Computed values

At the GW (G0W0 from HSE06) level, Mg3S2Se (space group Immm) shows a calculated band gap of 3.89 eV.

According to PBEsol+SOC, In4Al2PSb5 (space group P3m1) (constrained to the Ga4Al2PSb5 lattice) (remark: doubtful: so small a gap may close between the k-points) has a calculated band gap of 0.02 eV.

At the SCAN level, ZrSnSe3Te (space group P3m1) shows a calculated band gap of 0.00 eV.

At the DD-RSH-CAM level, 2H delafossite AgAlO2 shows a calculated band gap of 3.45 eV. In the lab, AgAlO2 (Pna21) shows a band gap of 2.83 eV.

At the DD-RSH-CAM level, Sb4O2S2TeSe (space group Cm) shows a calculated band gap of 1.29 eV.

According to LAK, HfRu2TiO8 (space group Cmm2) has a calculated band gap of 0.00 eV.

At the HSE level, K3VO4 (space group I-42m) shows a calculated band gap of 5.19 eV.

At the revPBE0 level, CsPS3 (space group Immm) shows a calculated band gap of 3.87 eV.

At the r2SCAN+D3(BJ) level, HfZrTiS6 (space group Cm) shows a calculated band gap of 0.70 eV.

At the HSE level, MnAl (space group Cmcm) shows a calculated band gap of 0.00 eV.

According to HSE, blue gold (AuIn2) (+0.8% strain applied along the [111] axis) has a calculated band gap of 0.00 eV. In experiments on unstrained AuIn2 (Fm-3m), the band gap is 0 eV (a metal, no gap).

At the HSE level, BaTiN2 (space group I-42d) shows a calculated band gap of 2.73 eV.